triclinic Cu₂Mg₂O₅ (P1̄)
functional: r2SCAN+rVV10
volume per atom: 10 Å^3/atom

trigonal Cs₂NbVBr₆ (P3̄m1)
functional: r2SCAN+U
energy relative to competing phases: 45 meV atom⁻¹

LiAu3S2 (R-3m)
functional: r2SCAN+rVV10
theoretical density: 7.88 g/cm^3
energy relative to competing phases: 76 meV atom⁻¹
cohesive energy: 3.55 eV atom⁻¹

tetragonal MgScAlS₄ (I4̄)
functional: DFT-PBE
E_f: -1.4 eV atom⁻¹

pyrite-type MnSe₂
functional: DFT-HSE06
computed minimum direct band gap: 1.76 eV

rhombohedral NaZn₄As₃ (R3m)
functional: DFT-r2SCAN
theoretical density: 5.15 g/cm^3
energy relative to competing phases: 15 meV atom⁻¹
cohesive energy: 2.29 eV atom⁻¹

orthorhombic LaMgAl (Pnma), non-spin-polarized
functional: DFT-r2SCAN
computed band gap: 0.0 eV

trigonal Mg(IO₃)₂ (P3)
functional: HSE06+D3
E_f: -0.9 eV atom⁻¹

monoclinic EuSiN₂ (P2₁/c)
functional: DFT-r2SCAN
net magnetization: 1.8 μ_B/atom

tetragonal SrLaMnO₄ (I4mm), double counting: following, kelvin: 600
functional: PBEsol+DMFT at 600 K
proportion of states on the magnetic ions at that gap's poorer edge: 60 %

TlSe-type KInS₂
functional: r2SCAN+rVV10
volume per atom: 25 Å^3/atom
expt.: KInS2 (C2/c): volume 27.91 Å³/atom (diffraction)

orthorhombic NaLi₂F₃ (Cmc2₁)
functional: an optimally tuned hybrid
computed band gap: 12.8 eV

high-temperature monoclinic CrI₃
functional: r2SCAN+rVV10 fit to orders
width of the magnon spectrum from mapping the energies of magnetic orders onto a spin model: 30 meV
Curie-Weiss temperature from energy mapping: 104 K
spin-wave stiffness constant from a fit to the energies of magnetic configurations: 36 meV Å²
expt.: CrI3 (P3112): Curie-Weiss temperature 70 K

scheelite LuNbO4 (I41/a)
functional: DFT-PBE
theoretical density: 7.50 g/cm^3
cohesive energy: 7.06 eV atom⁻¹

tetragonal Mn₂TlSbTe (I4mm)
functional: DFT-r2SCAN
computed minimum direct band gap: 1.23 eV

cubic Sc₃AlO (Pm3̄m)
functional: DFT-PBE
E_f: -1.5 eV atom⁻¹

orthorhombic NaLaO₂ (Pmmn)
functional: DFT-HSE06
computed band gap: 5.1 eV

tetragonal Li₃Fe₂PdF₁₂ (I4₁md)
functional: r2SCAN+U
net magnetization: 0.0 μ_B/atom

hexagonal Ca₂ThS₃ (P6₃/mmc)
functional: r2SCAN+rVV10
E_f: -2.3 eV atom⁻¹

cubic V₃IrC (Pm3̄m)
functional: DFT-r2SCAN
E_f: -0.4 eV atom⁻¹

tetragonal CaGa₂S₄ (I4̄)
functional: DFT-HSE06
computed band gap: 4.1 eV
expt.: CaGa2S4 (orthorhombic, Fddd): band gap 4.2 eV

orthorhombic K₃I₃F₁₀ (Cmmm)
functional: DFT-PBE
volume per atom: 29 Å^3/atom

trigonal NbSeCl (P3̄m1)
functional: vdW-DF-cx
volume per atom: 20 Å^3/atom

Ba2Co2Al2F3 (P4/nmm), no spin
functional: DFT-r2SCAN
bulk modulus B0: 72 GPa